When Mg2O12Zr5 (P1, triclinic) is calculated with r2SCAN, an upper bound, the stabilisation energy of the polar phase relative to the non-polar reference is 136.0 meV per atom and the barrier height ΔE for switching the polarization from +P to −P is 136.0 meV per atom.

We ran r2SCAN+rVV10 on C3HgKN3O3 (P2_1/c, monoclinic) and found that its volumetric mass density is 3.56 g cm⁻³ and its cohesive energy per atom is 4.99 eV atom⁻¹.

When a C_i center in N3Ti4 (R-3m, rhombohedral) is calculated with DFT-r2SCAN (remark: with one N atom pushed out of its site, with the framework broken), the binding energy Eb of one inserted C atom is 1.42 eV.

We ran the study of adsorption in BEEF-vdW (on RPBE's structures) on the (1 1 1) facet of AlB4CrMn2 (Pmmm, orthorhombic) and found that its BEEF-vdW ensemble uncertainty in the H adsorption energy is 0.08 eV.

When B19 IrW is calculated with DFT-PBEsol, the net spin moment is 0.00 Bohr magnetons per atom.

When FeGeNb (P-62m, hexagonal) is calculated with DFT-r2SCAN, the minimum swap energy ΔE_swap over pairs of unlike atoms is 1.46 eV.

When the (0001) facet of delta-Al3Pd2 (P-3m1, trigonal) is calculated with DFT-r2SCAN, the E_vac − EF is 4.39 eV.

When CoGdSi (P4/nmm, tetragonal) is calculated with DFT-r2SCAN, the E_f is -0.67 eV atom⁻¹.

We ran r2SCAN+rVV10 on Cu2SeSiTe2 (Cmc2_1, orthorhombic) and found that its net spin moment is 0.00 Bohr magnetons per atom.

We ran r2SCAN+rVV10 on alpha-hafnium oxide phosphate and found that its incompressibility is 90 GPa.

When CoGe4Ni3 (Pm, monoclinic) is calculated with DFT-PBEsol, the incompressibility is 163 GPa.

We ran DFT-r2SCAN on BaMnO6Te (P312, trigonal) and found that its modulus of elasticity in shear is 47 GPa and its E is 122 GPa.

We ran r2SCAN+rVV10 on Ac4GeTe3 (Cmmm) (face: (2 0 1)) and found that its γ_(201) for the most stable termination is 0.63 J m-2 and its Φ_(201) (most stable termination) is 2.63 eV.

We ran a Pourbaix diagram (r2SCAN+U, with tabulated energies of ions and oxides) on Ca3O32P8SnV4 (Cm, monoclinic) (pH: 7) and found that its energy above the Pourbaix hull at pH = 7 and E = 1.23 V is 0.23 eV atom⁻¹, its mole fraction of constituent elements other than O and H leached or evolved as gas at 1.23 V, pH 7 is 94 % and its Pilling–Bedworth ratio for the O-containing solids formed at pH 7 and 1.23 V is 0.1.

When the (1 1 0) facet of Al4Si (I4/m, tetragonal) is calculated with DFT-r2SCAN, the surface energy γ is 0.87 J m-2.

We ran derived from HSE06, and from the study of self-trapping (r2SCAN, with the carrier's self-interaction removed), with any spin-orbit correction on monoclinic Ga2S3 (Cc) and found that its calculated separation of the self-trapped hole level from the CBM (any SOC correction included in the gap) is 2.33 eV.

When Mo24Si7P (Im-3) is calculated with DFT-PBEsol, the modulus of elasticity in shear is 136 GPa and the E is 349 GPa.

We ran RPBE on the (0 0 1) facet of Sb3Se4 (C2/m, monoclinic) and found that its *CO adsorption energy ΔE from RPBE is -0.01 eV.

When Ge8O32RhZr7 (P1, triclinic) is calculated with DFT-r2SCAN, the E_f is -2.56 eV atom⁻¹.

We ran DFT-PBEsol on CoGa3GeHo (I4mm, tetragonal) (remark: 4f moments left out) and found that its net spin moment is 0.00 Bohr magnetons per atom.

When the (10-11) surface of C36 MgNi2 (P63/mmc) is calculated with DFT-r2SCAN, the surface energy γ is 1.85 J m-2.

When AsMgNa (P4/nmm, tetragonal) is calculated with DFT-HSE06, the calculated Eg (direct) is 1.78 eV and the calculated band gap with SOC is 1.68 eV.

We ran DFT-PBEsol on Au2InSc (Fm-3m, cubic) and found that its volumetric mass density is 12.31 g cm⁻³, its decomposition energy ΔEd (compound minus competing phases) is 2 meV per atom and its density of states at the Fermi level is 0.44 per eV per atom.

We ran DFT-r2SCAN on BiLu5Pd2 (I4/mcm, tetragonal) and found that its average volume per atom is 24.3 A^3/atom.